We ran DFT-PBEsol on La2NiSiO6 (No. 123) (remark: doubtful) and found that its maximum atom-resolved spin moment is 0.454 Bohr magnetons.
We ran rSCAN on MnNiZnSn (No. 99) (remark: doubtful: it includes the strain energy of another functional's geometry) and found that its enthalpy of formation is -0.02 eV atom⁻¹.
We ran DFT-PBEsol on Hf3TiO8 (Immm) (+1.5% uniaxial strain along [100]) and found that its V/N is 11.9 A^3/atom.
We ran DFT-PBE on TiSiO4 (No. 216) and found that its isotropic shear modulus μ (Hill approximation) is 25.85 GPa, its Hill-averaged Young's modulus is 71.98 GPa, its elastic tensor component C11 is 133.8 GPa, its elastic tensor component C12 is 99.76 GPa and its elastic tensor component C44 is 34.24 GPa.
We ran DFT-PBEsol on Ta5MoC6 (No. 12) (at 20 GPa) and found that its V/N is 10.3 A^3/atom.
When a two-dimensional structure of In3AlGa2Se6 (in-plane εxx = εyy = +2.4%) is calculated with GLLB-SC, the calculated E_gap is 2.50 eV.
When ZrSi5N8 (No. 82) is calculated with DFT-PBEsol, the mass per unit volume is 3.874 g cm⁻³, the average distance from each atom to its closest neighbor is 1.759 Å, the unit-cell parameter a is 6.687 Å, the length of lattice vector c is 6.591 Å and the Zr-site bond length averaged over the 4 nearest neighbours is 1.997 Å.
We ran HSE06@PBE on ordered LiTa0.5Nb0.5O3 (No. 38) (biaxially strained by +1.5% in the (100) plane, cell otherwise fixed) and found that its calculated E_gap is 5.45 eV.
We ran HSE06+D3(BJ) on AgAu3O2 (No. 166) and found that its calculated direct gap Eg,dir is 2.104 eV.
When Pb3La3TlGa2 (No. 143) is calculated with WC (remark: doubtful: it includes the strain energy of another functional's geometry), the enthalpy of formation is -0.45 eV atom⁻¹.
We ran rev-vdW-DF2 on Ti2Mo2SeTe7 (P3m1) (-2.4% biaxial strain in the (0001) plane) and found that its relative change in the (0001) interplanar spacing is 2.393 %.
We ran GFN1-xTB (tight binding) on β-Si3N4 (No. 176) (ε_[11-20] = +2.4%, uniaxial) and found that its strain-induced change in total energy is 4.740 meV per atom and its uniaxial normal stress (compression negative) is 5.657 GPa.
We ran CHGNet 0.3.0 (machine-learned potential) on ordered GaP0.2As0.8 (No. 160) and found that its V/N is 23.0 A^3/atom.
We ran DFT-PBEsol on BaZrIn6 (No. 123) and found that its unit-cell parameter a is 4.639 Å, its length of lattice vector c is 9.304 Å, its mass per unit volume is 7.609 g cm⁻³, its average distance from each atom to its closest neighbor is 3.184 Å, its d_min(Ba–first shell) is 3.280 Å and its maximum first-shell bond length around barium is 3.423 Å.
We ran MACE-MPA-0 (machine-learned potential) on B20 MnSi ((001) in-plane biaxial strain of -2.4%) and found that its strain-induced change in total energy is 16.57 meV per atom and its half-trace of the in-plane stress tensor (compression negative) is -9.561 GPa.
When MgCr2O4 (Fd-3m) (-2.4% uniaxial strain along [111]) is calculated with SCAN (remark: not the ground state), the harmonic mean of the directional hole effective masses is 2.945 m_e, the maximum atom-resolved spin moment is 2.863 Bohr magnetons, the strain-induced change in total energy is 5.068 meV per atom and the uniaxial normal stress (compression negative) is -6.622 GPa. Experimentally, unstrained MgCr2O4 (spinel, Fd-3m) has an ordered moment of 2.2 μB (for Cr).